In the lab, S (Fddd) shows a Young's modulus of 19.5 GPa. In the lab, S (orthorhombic, Fddd) shows a shear modulus of 5.3 GPa (single crystal, 298 K, isotropic average). When S [No. 152] is calculated with PET-MAD-S 1.6+D3(BJ) (machine-learned potential), the VRH shear modulus G is 7.15 GPa, the Young's modulus (Voigt–Reuss–Hill average) is 18.38 GPa, the C11 is 12.90 GPa, the C12 is 4.81 GPa, the C13 is 9.32 GPa and the C33 is 105.3 GPa. Experimentally, GaPO4 (trigonal, P3121) has a formation enthalpy of -1413 kJ/mol. We ran PBE on GaPO4 [No. 82] and found that its formation energy from the elements is -2.11 eV/atom. We ran PBE on a sheet of ZrPtS2Se2 (+3.2% biaxial strain in its plane) and found that its strain energy per atom is 17.77 meV atom⁻¹ and its mean in-plane 2D stress (positive = tensile) is 2.243 N/m. When ordered In0.5Ga0.5S [No. 23] is calculated with PBE, the mass per unit volume is 4.284 g/cm^3, the mean nearest-neighbour distance is 2.565 Å, the lattice parameter along the a axis is 6.387 Å, the length of lattice vector b is 7.732 Å, the c lattice constant is 7.807 Å and the average S-site bond length (2 nearest neighbors) is 2.416 Å. We ran PBE on Zn3S2Se [No. 21] (+1.2% uniaxial strain along [010]) and found that its lattice parameter along the a axis is 3.826 Å, its length of lattice vector b is 6.843 Å, its c lattice constant is 8.833 Å, its mass per unit volume is 4.872 g/cm^3, its mean nearest-neighbour distance is 2.418 Å and its shortest center-to-vertex distance in the S coordination polyhedron is 2.397 Å. When ScBN2 [No. 156] is calculated with rev-vdW-DF2, the mass per unit volume is 3.753 g/cm^3, the mean nearest-neighbour distance is 1.820 Å, the lattice parameter along the a axis is 2.937 Å, the c lattice constant is 9.926 Å and the average distance from the Sc site to the atoms in its nearest-neighbour shell is 1.998 Å. When Nb3Ga2 (P4/mbm) is measured, a = 6.922, c = 3.5 Å (diffraction). When Nb3Ga2 intermetallic [No. 127] is calculated with PBEsol, the mass per unit volume is 8.445 g/cm^3, the mean nearest-neighbour distance is 2.566 Å, the lattice parameter along the a axis is 6.876 Å, the c lattice constant is 3.478 Å and the average distance from the Nb site to the atoms in its nearest-neighbour shell is 2.819 Å. We ran PBEsol on the titanium niobium silicide TiNbSi4 [No. 22] (-0.8% uniaxial strain along [100]) and found that its maximum first-shell bond length around silicon is 3.238 Å and its mean ε_trans is 0.123 %. When the scandium aluminum oxide ScAlO3 [No. 148] is calculated with SevenNet-0 (machine-learned potential), the minimum optical phonon frequency ω_min at the Γ point (imaginary modes negative) is 219.6 cm-1. When BiTiBaNaO6 [No. 216] (on the lattice of NaBaZrBiO6) is calculated with PBE (remark: doubtful: the gap is so narrow that the bands may be crossed or inverted), the calculated Eg^dir is 0.068 eV. When SnZrSrPbO6 [No. 216] is calculated with PBEsol (remark: doubtful), the electron effective mass is 0.38 m0. When Ba2PSbO6 [No. 225] is calculated with PBE, the formation energy from the elements is -2.06 eV/atom. When ordered Mg0.5Cd0.5S [No. 156] (at 2 GPa) is calculated with LDA, the calculated bandgap is 1.96 eV. We ran LDA on Pt2In [P63/mmc] (at 20 GPa) and found that its V/N is 15.1 Å^3/atom. We ran HSE06@PBE on In2MgGeO6 [No. 187] (at 4 GPa) and found that its calculated Eg^dir is 2.021 eV. Experimentally, HfO2 (phase not stated) has a density of 10.2 g/cm³. When the hafnium oxide HfO2 [No. 137] is calculated with PBE, the mass per unit volume is 10.38 g/cm^3, the mean nearest-neighbour distance is 2.064 Å, the lattice parameter along the a axis is 3.589 Å, the c lattice constant is 5.229 Å and the minimum distance from Hf to any other atom is 2.064 Å. When K3GaTe3 [P21/c] is calculated with PET-OMat-S (machine-learned potential), the V/N is 40.6 Å^3/atom. We ran r2SCAN on the gallium selenide GaSe [No. 225] (remark: doubtful: it includes the strain energy of another functional's geometry) and found that its energy per atom referenced to the P63mc structure is 271.5 meV atom⁻¹. We ran PBEsol on the lead zinc oxide PbZnO2 [No. 129] (+2% biaxial strain in the (001) plane) and found that its lattice parameter along the a axis is 4.060 Å, its c lattice constant is 8.738 Å, its mass per unit volume is 7.023 g/cm^3, its mean nearest-neighbour distance is 2.188 Å, its shortest center-to-vertex distance in the Pb coordination polyhedron is 2.336 Å and its maximum first-shell bond length around lead is 2.336 Å. We ran vdW-DF-cx on the tin lead phosphide Sn2PbP2 [No. 115] and found that its V/N is 24.6 Å^3/atom. When ordered Sc0.5In0.5N [No. 166] is calculated with PET-OMat-S (machine-learned potential) (remark: without LO-TO splitting), the ω_max(Γ) is 545 cm-1. When the lithium tantalum niobium oxide Li2TaNbO6 [No. 148] (+0.8% uniaxial strain along [1-100]) is calculated with PBE, the lattice parameter along the a axis is 5.240 Å, the c lattice constant is 13.82 Å, the mass per unit volume is 5.843 g/cm^3, the mean nearest-neighbour distance is 1.999 Å, the shortest center-to-vertex distance in the Ta coordination polyhedron is 1.998 Å and the maximum first-shell bond length around tantalum is 2.002 Å. When a two-dimensional (2D) nanosheet of BiSbSeTe2 is calculated with WC (remark: doubtful), the IP is 5.04 eV. When CuMnO2 [P-1] (at 3 GPa) is calculated with r2SCAN, the magnetic moment is 0.00 μ_B/atom. We ran PBEsol on AgIn intermetallic [No. 166] (+3% biaxial strain in the (0001) plane) and found that its V/N is 20.7 Å^3/atom. When the silver gold antimonide AgAu2Sb2 [No. 139] is calculated with PBE, the electronic density of states near the Fermi level (within about 0.2 eV) is 0.478 states/eV per atom. We ran r2SCAN on the lanthanum lutetium oxide LaLuO3 [No. 12] and found that its electron effective mass is 1.25 m0. Measurements on In2O3 (R-3c) find a volume of 12.61 Å³/atom (diffraction). We ran LDA on Rh2O3(II)-type In2O3 and found that its V/N is 12.0 Å^3/atom. In the lab, unstrained Ga2O3 (C2/m) shows a volume of 10.44 Å³/atom (273 K, diffraction). We ran GFN1-xTB (tight binding) on corundum-type Ga2O3 (+0.75% uniaxial strain along [1-100]) and found that its V/N is 10.4 Å^3/atom. When K3ClI2 [No. 164] (+1.2% biaxial strain in the (11-20) plane) is calculated with r2SCAN, the lattice parameter along the a axis is 4.849 Å, the c lattice constant is 12.00 Å, the mass per unit volume is 2.794 g/cm^3, the mean nearest-neighbour distance is 3.375 Å, the shortest center-to-vertex distance in the K coordination polyhedron is 3.241 Å and the maximum first-shell bond length around potassium is 3.539 Å. When ordered Cd0.25Hg0.75Se [No. 215] (-1.5% biaxial strain in the (001) plane) is calculated with r2SCAN, the minimum optical phonon frequency ω_min at the Γ point (imaginary modes negative) is 10.80 cm-1. When CaGa intermetallic [No. 63] is calculated with PET-OMat-S (machine-learned potential), the V/N is 26.3 Å^3/atom.